| Crystal | Space group | System | expt. | Theory | Remark | Theoretical band gap [eV] |
|---|---|---|---|---|---|---|
| InTe | - | ultrathin sheet, two layers, parallel, Te over Te | - | RPBE+D3(BJ) | - | 1.30 |
| Ga₂SeS | - | ultrathin sheet, two layers, parallel, S over Ga | - | PBE+D3+SOC | - | 1.71 |
| NaBiTe2 | I41/amd | - | - | AM05 | - | 0.32 |
| hcp Pt | - | - | Pt (phase not stated): band gap = 0 eV (a metal, no gap) | rev-vdW-DF2 | - | 0.00 |
| PbBr₂ | - | ultrathin sheet, two layers, parallel, Br over Br | - | HSE06@PBE | - | 3.52 |
| CaCl2-type CaBr₂ | - | - | - | DFT-LDA | - | 4.30 |
| WMoSe₄ | P6̄m2 | - | Mo0.5W0.5Se2 (monolayer, P63/mmc): optical gap = 1.57 eV (monolayer, 300 K, photoluminescence) | DFT-LDA | - | 0.73 |
| InSe | - | ultrathin sheet, two layers, parallel, Se over Se | - | HSE06 hybrid DFT | - | 1.96 |
| Pt₂GeSi | Pmn2₁ | - | - | WC | - | 0.00 |
| InGa₂AlP₄ | Pm | - | - | GW (G₀W₀@PBE) | - | 2.03 |
| AlAg | P4/nmm | - | - | RPBE | - | 0.00 |
| InAl₂PAs₂ | Imm2 | - | - | PBE+D3 | - | 1.30 |
| TiNbRu2Al4 | P-4m2 | - | - | revPBE | - | 0.00 |
| WSSe | - | ultrathin sheet | - | vdW-DF | - | 1.45 |
| InGa₂AlAs₂P₂ | Pm | 3 + 3 superlattice | - | HSE06@PBE | - | 1.25 |
| CdZn₃S₂Te₂ | P3m1 | - | - | r2SCAN meta-GGA | - | 0.15 |
| CsKSn2P2 | P3m1 | 1 + 1 superlattice | - | HSE06 hybrid DFT | - | 1.16 |
| NaAgCl₂ | P4/nmm | 2 + 2 superlattice | - | DFT (PBE) | - | 1.87 |
| NiClBr | - | ultrathin sheet | - | MS2 | - | 2.12 |
| Na2Ag2TeSe | P4/nmm | 2 + 2 superlattice | - | MS2 | - | 0.41 |
| RbCaYTe₃ | Cmcm | - | - | revTPSS | - | 1.50 |
| TaNbCN | Pmm2 | 2 + 2 superlattice | - | r2SCAN+SOC | - | 0.00 |
| NaAgO | P4/nmm | 1 + 1 superlattice | - | HSE06 hybrid DFT | - | 0.68 |
| MoTe₂ | - | ultrathin sheet, two layers, turned 180°, Te over Te | - | DFT-LDA | - | 1.12 |
| Hf3ZrC2N2 | Pm | - | - | LAK | - | 0.00 |
| TaSe2 | - | sheet, two layers, parallel, Se over Se | - | LDA (VWN) | - | 0.00 |
| Hf₄H₇O | P4̄3m | - | - | SCAN | - | 0.00 |
| Mg₂TlInH₆ | P4/mmm | 1 + 1 superlattice | - | DFT (PBE) | doubtful: the gap is so narrow that the bands may be crossed or inverted | 0.09 |
| NaInI₄ | P3m1 | - | - | r2SCAN+D3(BJ) | - | 0.00 |
| PbSnSeS | P4/mmm | - | - | PW91 | - | 0.00 |
| Ta3Sn | Pm-3n | - | band gap = 0 eV (A15, a metal, no gap) | DFT-LDA | - | 0.00 |
| KNaLi₂Cl₂I₂ | R3m | 1 + 1 superlattice | - | PW91 | - | 3.42 |